{"formula": "MgGa2Te4", "sg": "P-42m", "xc": "rSCAN", "remark": "doubtful: it includes the strain energy of another functional's geometry", "formation energy per atom [eV/atom]": -0.58}
{"formula": "P4 Ru6 Y1", "sg": "P6̄m2", "xc": "LAK", "calculated bandgap energy [eV]": 0.00}
{"formula": "tetragonal PbTiO3", "sg": "P4mm", "case": "+1.5% biaxial strain in the (110) plane", "xc": "r2SCANh", "V/N [Å³ per atom]": 13.3, "experimental value": "unstrained PbTiO3 (P4mm): volume 12.63 Å³/atom (diffraction)"}
{"formula": "K2NaLiTeSe", "sg": "I212121", "xc": "GGA-PBEsol", "transverse elastic wave velocity in the polycrystal [km/s]": 1.918, "Debye characteristic temperature from elastic data [K]": 206.7}
{"formula": "Ca1 O2 Sn2 Sr5", "sg": "I4/mmm", "xc": "r²SCAN", "calculated bandgap energy [eV]": 0.00}
{"formula": "In2PAs", "sg": "R-3m", "xc": "optB86b-vdW", "remark": "doubtful: it includes the strain energy of another functional's geometry", "formation energy per atom [eV/atom]": -0.06}
{"formula": "Ta1 Ti1 W2", "sg": "Imm2", "xc": "MACE-MPA-0 (machine-learned potential)", "V/N [Å³ per atom]": 16.6}
{"formula": "Al2 La1 Ni5", "sg": "I4/mmm", "xc": "PET-OMat-S (machine-learned potential)", "V/N [Å³ per atom]": 13.8}